First-principles data

CaGeP2O8 (C2/m), on the lattice of CaSnP2O8 by DFT-HSE06 => calculated E_g 5.51 eV
Pb3SnSe2Te2 (R3m) by B3LYP => calculated E_g 1.09 eV
Nb6PdRh (Pm-3) by DFT-HSE06 => calculated E_g 0.00 eV
ordered Cd0.2Zn0.8Se (R3m), under biaxial strain of -2.25% in the (0001) plane by rev-vdW-DF2 => calculated E_g 0.66 eV; vs expt.: Cd0.2Zn0.8Se (alloy, zincblende, F-43m): band gap = 2.37 eV (film, 300 K, spectroscopic ellipsometry)
Cd2YSbO6 (R3), in the unit cell of Cd2YBiO6 by DFT (LDA) => calculated E_g 1.66 eV
CdAlB4 (P6/mmm) by DFT-r2SCAN => calculated E_g 0.00 eV
MgRh2B2 (I4/mmm) by DFT-HSE06 => calculated E_g 0.00 eV
LaRuIn5 (P4/mmm) by MS1 => calculated E_g 0.00 eV
Bi2O2Te (I4/mmm), +1% uniaxial deformation along [001] by DFT-HSE06 => calculated E_g 0.19 eV
Hg4Se3Te (P3m1) by PBEsol+D3(BJ) => calculated E_g 0.00 eV
Sc2Rh3In2 (R-3m) by HSE12s => calculated E_g 0.00 eV
ordered Cd0.5Hg0.25Zn0.25S0.25Te0.75 (Amm2) by TASK => calculated E_g 0.91 eV
KLiTe (Pnma) by HISS => calculated E_g 3.71 eV
K3ScCl6 (R-3), +1.6% uniaxial deformation along [0001] by DFT-HSE06 => calculated E_g 5.84 eV
Cu5Sn (R32) by optB88-vdW => calculated E_g 0.00 eV; vs expt.: Cu5Sn (phase not stated): band gap = 0 eV (metallic, no gap)
BeZn4S4Se (Imm2) by DFT-HSE06 => calculated E_g 3.35 eV
SnSiGe2 (Pmm2), -0.8% uniaxial strain along [100] by DFT (LDA) => calculated E_g 0.00 eV
YZn3N3 (P6_3/mmc) by DFT-PBEsol => calculated E_g 0.61 eV
MgSiO3 ilmenite, +3% uniaxial deformation along [0001] by N12-SX => calculated E_g 8.42 eV; vs expt.: unstrained MgSiO3 (enstatite, Pbca): band gap = 8.8 eV (300 K, normal-incidence specular reflectance)
TiNbC (R-3m) by HISS => calculated E_g 0.00 eV
In4AlP4As (Imm2) by DFT-HSE06 => calculated E_g 1.48 eV
ZnSiO3 (Amm2) by revTPSS => calculated E_g 3.04 eV
Be2Hg5Te7 (R3m) by DFT-HSE06 => calculated E_g 0.37 eV
LaScNi2 (Amm2) by DFT-HSE06 => calculated E_g 0.00 eV